We ran r2SCAN meta-GGA on B19 IrW and found that its energy of formation is -0.30 eV/atom.
When Al4As3P in Pm-3m is calculated with PET-OMat-S (machine-learned potential), the energy of formation is -0.22 eV/atom.
We ran GGA-PBE on Pt2SiGe in #26 (remark: doubtful: it includes the strain energy of another functional's geometry) and found that its energy of formation is -0.53 eV/atom.
When KCuNb2O6 in R32 is calculated with PW91 (remark: doubtful: it includes the strain energy of another functional's geometry), the energy of formation is -2.20 eV/atom.
When InAlO3 in #12 is calculated with SevenNet-l3i5 (machine-learned potential), the energy of formation is -2.27 eV/atom.
When Sn2S3Te in #166 is calculated with PET-OMAD-S (machine-learned potential), the energy of formation is -0.33 eV/atom.
When TaSi2 in #139 is calculated with r2SCAN meta-GGA (remark: doubtful: it includes the strain energy of another functional's geometry), the energy of formation is -0.37 eV/atom. Experiment gives TaSi2 (P6222) a formation enthalpy of -119.3 kJ/mol (298 K).
We ran GGA-PBE on GaFe2N in #4 (remark: doubtful: it includes the strain energy of another functional's geometry) and found that its energy of formation is 0.06 eV/atom.
We ran PBE+D3(BJ) on a sheet of WMoS2Te2 in Pm (1 layer) and found that its energy of formation is -0.38 eV/atom.
When Na4GeO3 in #9 is calculated with SevenNet-0 (machine-learned potential), the energy of formation is -1.48 eV/atom.
When a freestanding sheet of ZrHfSeS3 is calculated with GGA-PBE (remark: doubtful: it includes the strain energy of another functional's geometry), the energy of formation is -1.50 eV/atom.
When Ge2BiSb3Te8 in #8 is calculated with r2SCAN+rVV10 (remark: doubtful: it includes the strain energy of another functional's geometry), the energy of formation is -0.12 eV/atom.
When PdNiGeSi in P21/m is calculated with GGA-PBE (remark: doubtful: it includes the strain energy of another functional's geometry), the energy of formation is -0.42 eV/atom.
When PdTiSi2 in #11 is calculated with GGA-PBE (remark: doubtful: it includes the strain energy of another functional's geometry), the energy of formation is -0.49 eV/atom.
We ran PET-OMat-S+D3(BJ) (machine-learned potential) on TlCsClI in #99 and found that its energy of formation is -1.52 eV/atom.
When Zn2CaAs2 in #164 is calculated with PBE+D3 (remark: doubtful: it includes the strain energy of another functional's geometry), the energy of formation is -0.66 eV/atom.
When HfTaSe4 in #10 is calculated with PBE+D3(BJ), the energy of formation is -1.04 eV/atom.
When KSbS2 in #15 is calculated with GGA-PBE, the energy of formation is -0.75 eV/atom.
We ran GGA-PBEsol on CoFe3 in #51 and found that its energy of formation is -0.02 eV/atom.
When Sn3Ge2SiN8 in #6 is calculated with rSCAN (remark: doubtful: it includes the strain energy of another functional's geometry), the energy of formation is -0.08 eV/atom.
We ran MACE-MPA-0 (machine-learned potential) on Ni4CoSi5 in #65 and found that its energy of formation is -0.31 eV/atom.
When CuAl in #123 is calculated with PET-OMat-S (machine-learned potential), the energy of formation is -0.06 eV/atom. In the lab, CuAl (C2/m) shows a formation enthalpy of -9.8 kcal/mol (298 K).
When AlGa5P5N in #8 is calculated with GGA-PBEsol, the energy of formation is -0.40 eV/atom.
When Pt2Si in #139 is calculated with rev-vdW-DF2, the energy of formation is -0.61 eV/atom. In experiments on it, the formation enthalpy is -190 kJ/mol (298.15 K, calorimetry).
When CoFe2 in #69 is calculated with AM05 (remark: doubtful: it includes the strain energy of another functional's geometry), the energy of formation is 0.01 eV/atom.
We ran GGA-PBE on Sc2InAl2N5 in C2/m and found that its energy of formation is -1.08 eV/atom.
When a sheet of GeBi2Te4 in R3m (1 layer) is calculated with PET-OMat-S (machine-learned potential) (remark: doubtful: it includes the strain energy of another functional's geometry), the energy of formation is -0.15 eV/atom.
We ran r2SCAN+rVV10 on anatase TiO2 in I41/amd (remark: doubtful: it includes the strain energy of another functional's geometry) and found that its energy of formation is -3.41 eV/atom. In experiments on TiO2 (I41/amd), the formation enthalpy is -939.7 kJ/mol (anatase, 298 K).
When Cd6ZnMgS3Se5 in #8 is calculated with PET-OMat-S (machine-learned potential), the energy of formation is -0.72 eV/atom.
We ran PET-OMAD-S (machine-learned potential) on AlGaNAs in #17 and found that its energy of formation is -0.39 eV/atom.
We ran PET-OMat-S (machine-learned potential) on Nb7TaC2N2 in #6 and found that its energy of formation is -0.67 eV/atom.
We ran GGA-PBEsol on CdZn3Te4 in #215 and found that its energy of formation is -0.38 eV/atom.